## LaSrAsSe (R3m), bromine substitutional on selenium, 1 of 7 replaced
r2SCAN meta-GGA results
lattice constant a: 4.418 Å
lattice constant c: 21.70 Å
mean distance from the doped site to its 6 nearest neighbours: 3.275 Å
change in volume per atom: -0.087 %

## Pb2Mg2S3Se (Pm), antimony substitutional on sulfur (site 3 of 3), 1 of 12 replaced
r2SCAN meta-GGA results
lattice constant a: 6.941 Å
lattice constant b: 3.998 Å
lattice constant c: 7.082 Å
mean distance from the doped site to its 3 nearest neighbours: 2.835 Å
change in volume per atom: 1.917 %

## Pd5YSi (P4/mmm), nickel substitutional on palladium (12-fold site), 1 of 20 replaced
r2SCAN meta-GGA results
lattice constant a: 4.002 Å
lattice constant c: 7.073 Å
mean distance from the doped site to its 12 nearest neighbours: 2.868 Å
change in volume per atom: -0.769 %

## AlPtHf (P-62c)
r2SCAN meta-GGA results
lattice constant a: 7.112 Å
lattice constant c: 7.134 Å
expt.: a = 7.092, c = 7.115 Å (polycrystal, X-ray powder diffraction)

## PtSeTe (P3m1), Fe substituting for Pt (site 2 of 4), 25% Fe
r²SCAN+rVV10 results
lattice constant a: 3.866 Å
lattice constant c: 21.18 Å
mean distance from the doped site to its 6 nearest neighbours: 2.662 Å
change in volume per atom: 0.384 %

## BiInSc4O (P21/m), molybdenum substitutional on scandium (site 1 of 3), 1 of 16 replaced
r2SCAN meta-GGA results
lattice constant a: 6.017 Å
lattice constant b: 6.009 Å
lattice constant c: 8.492 Å
mean distance from the doped site to its nearest neighbour: 2.854 Å
change in volume per atom: -0.376 %

## MoV2Ti (F-43m)
r2SCAN meta-GGA results
lattice constant a: 6.153 Å

## zinc-blende AlP (F-43m), tellurium substitutional on aluminum, with 6.25% tellurium
r2SCAN meta-GGA results
lattice constant a: 5.524 Å
mean distance from the doped site to its 4 nearest neighbours: 2.705 Å
change in volume per atom: 2.505 %

## Ca4Al6O13 (I-43m), S substituting for O (3-fold site), 1 in 26
HSE06 hybrid DFT results
lattice constant a: 8.857 Å
mean distance from the doped site to its 2 nearest neighbours: 2.225 Å
change in volume per atom: 1.968 %

## Al2Pd5Y (Fmmm)
r2SCAN meta-GGA results
remark: doubtful: a label or description may not fit the structure that was computed
lattice constant a: 5.809 Å
lattice constant b: 5.812 Å

## CrMo2WN4 (P-6m2)
r2SCAN meta-GGA results
lattice constant a: 2.806 Å
lattice constant c: 11.21 Å

## HgNaKTe2 (I-4m2)
r2SCAN meta-GGA results
lattice constant a: 4.689 Å
lattice constant c: 15.32 Å

## MoCu2Br6, 2D sheet
DFT (PBEsol) results
lattice constant a: 6.543 Å
height between the outermost atoms: 2.998 Å

## orthorhombic SiS2 (Ibam), rhodium substitutional on silicon, with 6.25% rhodium
rVV10 results
lattice constant a: 5.432 Å
lattice constant b: 9.545 Å
lattice constant c: 5.671 Å
mean distance from the doped site to its 4 nearest neighbours: 2.262 Å
change in volume per atom: 0.596 %

## Sn2Pd2Ba (P4/nmm)
r2SCAN meta-GGA results
lattice constant a: 4.781 Å
lattice constant c: 10.72 Å
density: 7.965 g/cm³
mean distance to the nearest neighbour: 2.892 Å
shortest distance between two atoms: 2.698 Å

## RuKTeO6 (P312)
r2SCAN meta-GGA results
remark: not the ground state
lattice constant a: 5.191 Å
lattice constant c: 5.983 Å

## Mn4Co5Ga (P4/mmm)
r2SCAN meta-GGA results
lattice constant a: 2.849 Å
lattice constant c: 14.22 Å

## SiC2N4 (Pn-3m)
HSE06 hybrid DFT results
lattice constant a: 6.635 Å
density: 1.229 g/cm³
mean distance to the nearest neighbour: 1.267 Å
mean distance from Si to its 4 nearest neighbours: 1.674 Å

## AlGa5NP5 (Pm)
r2SCAN meta-GGA results
lattice constant a: 5.259 Å
lattice constant b: 3.753 Å
lattice constant c: 11.32 Å

## Y6MnAs2 (P31m), Ga substituting for As, 1 in 6
DFT (PBEsol) results
lattice constant a: 7.760 Å
lattice constant c: 4.174 Å
mean distance from the doped site to its 9 nearest neighbours: 3.087 Å
change in volume per atom: 0.810 %

## ZnSr2O2I2 (C2/m), aluminum substitutional on zinc, 1 of 6 replaced
HSE06 hybrid DFT results
lattice constant a: 11.59 Å
lattice constant b: 4.175 Å
lattice constant c: 8.704 Å
mean distance from the doped site to its 2 nearest neighbours: 1.720 Å
change in volume per atom: 0.976 %

## Rh2CdO4 (I41/amd), platinum substitutional on rhodium, 1 of 8 replaced
r2SCAN meta-GGA results
lattice constant a: 6.263 Å
lattice constant c: 8.840 Å
mean distance from the doped site to its 6 nearest neighbours: 2.078 Å
change in volume per atom: 1.237 %

## Ca2TeCl2 (P-3m1), bromine substitutional on tellurium, 1 of 6 replaced
r2SCAN meta-GGA results
lattice constant a: 4.502 Å
lattice constant c: 7.962 Å
mean distance from the doped site to its 6 nearest neighbours: 3.317 Å
change in volume per atom: -1.012 %

## arsenopyrite-type RhP2, iron substitutional on rhodium, 1 of 12 replaced
r2SCAN meta-GGA results
lattice constant a: 5.732 Å
lattice constant b: 5.792 Å
lattice constant c: 5.832 Å
mean distance from the doped site to its 6 nearest neighbours: 2.265 Å
change in volume per atom: -1.157 %